First-principles data

Within DFT-PBEsol, CaNi2GeSi [P4/nmm] (on the lattice of CaPt2GeSi) (remark: doubtful) is found to have an elastic tensor component C12 of 11.76 GPa.

MnFeRhGe [F-43m] was studied in DFT-PBEsol, where its elastic tensor component C12 equals 189.4 GPa, its elastic tensor component C44 equals 120.8 GPa, its max. atomic spin moment ms equals 2.995 Bohr magnetons, its ν_VRH equals 0.324, its longitudinal acoustic velocity (polycrystalline average) equals 6.034 km/s and its transverse sound velocity vt of the polycrystalline aggregate equals 3.078 km/s.

InSbTe2 [P4/mmm] was studied in DFT-r2SCAN, where its elastic tensor component C12 equals 51.40 GPa and its elastic tensor component C44 equals 12.07 GPa.

Within DFT-PBEsol, TiMnPt2 [P4/mmm] is found to have an elastic tensor component C12 of 152.9 GPa, an elastic tensor component C13 of 154.6 GPa, an elastic tensor component C33 of 356.9 GPa, an elastic tensor component C44 of 138.6 GPa, a max. atomic spin moment ms of 2.948 Bohr magnetons and an orbital magnetic moment μL of the most magnetic species of 0.041 Bohr magnetons.

Within DFT-r2SCAN, W2CrMn [Fm-3m] (on the lattice of Nb2CrMn) is found to have an elastic tensor component C12 of 129.7 GPa, an elastic tensor component C44 of 92.85 GPa, a max. atomic spin moment ms of 2.502 Bohr magnetons, a ν_VRH of 0.293, a longitudinal acoustic velocity (polycrystalline average) of 4.715 km/s and a transverse sound velocity vt of the polycrystalline aggregate of 2.551 km/s.

HfPdMn [I4mm] was studied in DFT-r2SCAN (remark: not the ground state), where its elastic tensor component C12 equals 106.4 GPa, its elastic tensor component C13 equals 107.3 GPa, its elastic tensor component C33 equals 172.4 GPa, its elastic tensor component C44 equals 70.54 GPa, its max. atomic spin moment ms equals 3.876 Bohr magnetons and its ν_VRH equals 0.316.

WMnFeZn [F-43m] was studied in DFT-PBEsol, where its elastic tensor component C12 equals 211.2 GPa, its elastic tensor component C44 equals 155.4 GPa, its max. atomic spin moment ms equals 0.634 Bohr magnetons, its ν_VRH equals 0.309, its longitudinal acoustic velocity (polycrystalline average) equals 5.780 km/s and its transverse sound velocity vt of the polycrystalline aggregate equals 3.042 km/s.

In experiments on unstrained TiN (Fm-3m), the Poisson's ratio is 0.22. TiN [P-6m2] (on the lattice of MoN) was studied in DFT-PBEsol, where its elastic tensor component C12 equals 154.8 GPa, its elastic tensor component C13 equals 32.40 GPa, its elastic tensor component C33 equals 617.8 GPa, its elastic tensor component C44 equals 95.84 GPa, its max. atomic spin moment ms equals 0.466 Bohr magnetons and its ν_VRH equals 0.227.

Within r2SCAN+rVV10, LiMgPdSn-type CrFeCoGe is found to have an elastic tensor component C12 of 201.6 GPa, an elastic tensor component C44 of 151.7 GPa, a max. atomic spin moment ms of 2.011 Bohr magnetons, an orbital magnetic moment μL of the most magnetic species of -0.012 Bohr magnetons and a ν_VRH of 0.347.

FeCoIn [I4mm] was studied in DFT-PBEsol, where its elastic tensor component C12 equals 116.9 GPa, its elastic tensor component C13 equals 126.4 GPa, its elastic tensor component C33 equals 177.8 GPa, its elastic tensor component C44 equals 87.86 GPa, its max. atomic spin moment ms equals 2.492 Bohr magnetons and its MAE per atom (> 0 for easy axis) equals -0.032 meV per atom.

TaFe3 [Pm-3m] was studied in DFT-PBEsol, where its elastic tensor component C12 equals 217.9 GPa, its elastic tensor component C44 equals 140.1 GPa, its max. atomic spin moment ms equals 1.034 Bohr magnetons, its ν_VRH equals 0.342, its longitudinal acoustic velocity (polycrystalline average) equals 5.465 km/s and its transverse sound velocity vt of the polycrystalline aggregate equals 2.679 km/s.

Within DFT-PBEsol, CaWSe4 [I41/a] is found to have an elastic tensor component C12 of 35.53 GPa, an elastic tensor component C13 of 33.31 GPa, an elastic tensor component C33 of 42.55 GPa, an elastic tensor component C44 of 4.11 GPa, a ν_VRH of 0.410 and a longitudinal acoustic velocity (polycrystalline average) of 3.037 km/s.

Within rVV10, MnSeTe [P3m1] is found to have an elastic tensor component C12 of 24.50 GPa, an elastic tensor component C13 of 28.92 GPa, an elastic tensor component C33 of 38.87 GPa, an elastic tensor component C44 of 11.75 GPa, a max. atomic spin moment ms of 3.167 Bohr magnetons and a ν_VRH of 0.323.

Within DFT-PBEsol, Ti2Nb2WRu3 [P4mm] (remark: doubtful) is found to have an elastic tensor component C12 of 178.9 GPa.

Measurements on MnRh (tetragonal CuAu (L1_0) type, P4/mmm) find an ordered moment of 2.3 μB (for Mn, 77 K, neutron diffraction). MnRh [Pm-3m] was studied in DFT-PBEsol, where its elastic tensor component C12 equals 164.5 GPa, its elastic tensor component C44 equals 121.9 GPa, its max. atomic spin moment ms equals 3.391 Bohr magnetons, its ν_VRH equals 0.304, its longitudinal acoustic velocity (polycrystalline average) equals 5.792 km/s and its transverse sound velocity vt of the polycrystalline aggregate equals 3.074 km/s.

As measured, CoPt (P4/mmm) has an ordered moment of 1.7 μB (for Co, on a powder). CoPt [P4/nmm] was studied in DFT (LDA), where its elastic tensor component C12 equals 143.5 GPa, its elastic tensor component C13 equals 212.3 GPa, its elastic tensor component C33 equals 364.1 GPa, its elastic tensor component C44 equals 138.4 GPa, its max. atomic spin moment ms equals 1.761 Bohr magnetons and its orbital magnetic moment μL of the most magnetic species equals 0.054 Bohr magnetons.

Within DFT-PBEsol, MnPd2Co [I4/mmm] is found to have an elastic tensor component C12 of 149.0 GPa, an elastic tensor component C13 of 145.4 GPa, an elastic tensor component C33 of 262.8 GPa, an elastic tensor component C44 of 111.5 GPa, a max. atomic spin moment ms of 3.620 Bohr magnetons and a ν_VRH of 0.299.

CoAg [P4/nmm] was studied in DFT-r2SCAN (remark: doubtful: it relaxed to a cell whose proportions differ from the given one's by over 8%), where its elastic tensor component C12 equals 82.90 GPa, its elastic tensor component C13 equals 123.9 GPa, its elastic tensor component C33 equals 151.8 GPa, its elastic tensor component C44 equals 64.72 GPa, its max. atomic spin moment ms equals 2.006 Bohr magnetons and its orbital magnetic moment μL of the most magnetic species equals 0.080 Bohr magnetons.

In the lab, FeCo2Si (L2_1 full Heusler, Fm-3m) shows an ordered moment of 2.6 μB (for Fe, 300 K, XMCD at L2). Within DFT-PBEsol, FeCo2Si [P4/mmm] is found to have an elastic tensor component C12 of 90.49 GPa, an elastic tensor component C13 of 207.0 GPa, an elastic tensor component C33 of 292.9 GPa, an elastic tensor component C44 of 151.0 GPa, a max. atomic spin moment ms of 2.646 Bohr magnetons and a MAE per atom (> 0 for easy axis) of -0.035 meV per atom.

Experimentally, NpSe (Fm-3m) has an ordered moment of 1.3 μB (for Np). CsCl-type NpSe was studied in PBEsol+D3(BJ), where its elastic tensor component C12 equals 76.05 GPa, its elastic tensor component C44 equals 68.41 GPa, its max. atomic spin moment ms equals 3.851 Bohr magnetons, its ν_VRH equals 0.268, its longitudinal acoustic velocity (polycrystalline average) equals 3.765 km/s and its transverse sound velocity vt of the polycrystalline aggregate equals 2.120 km/s.

VCo2Pt [P4/mmm] was studied in DFT-PBEsol, where its elastic tensor component C12 equals 183.7 GPa, its elastic tensor component C13 equals 185.0 GPa, its elastic tensor component C33 equals 397.7 GPa, its elastic tensor component C44 equals 208.2 GPa, its max. atomic spin moment ms equals 0.605 Bohr magnetons and its ν_VRH equals 0.244.

ScMnPd2 [P4/mmm] was studied in DFT-PBEsol, where its elastic tensor component C12 equals 91.41 GPa, its elastic tensor component C13 equals 127.0 GPa, its elastic tensor component C33 equals 216.1 GPa, its elastic tensor component C44 equals 79.27 GPa, its max. atomic spin moment ms equals 3.605 Bohr magnetons and its MAE per atom (> 0 for easy axis) equals -0.049 meV per atom.

Rh2CoBi [I4/mmm] was studied in DFT-PBEsol, where its elastic tensor component C12 equals 145.7 GPa, its elastic tensor component C13 equals 159.4 GPa, its elastic tensor component C33 equals 275.7 GPa, its elastic tensor component C44 equals 76.18 GPa, its max. atomic spin moment ms equals 1.641 Bohr magnetons and its MAE per atom (> 0 for easy axis) equals 0.170 meV per atom.

NaYSSe [R3m] was studied in DFT-PBEsol, where its elastic tensor component C12 equals 26.81 GPa, its elastic tensor component C13 equals 24.14 GPa, its elastic tensor component C33 equals 63.38 GPa, its elastic tensor component C44 equals 25.04 GPa, its ν_VRH equals 0.234 and its longitudinal acoustic velocity (polycrystalline average) equals 4.609 km/s.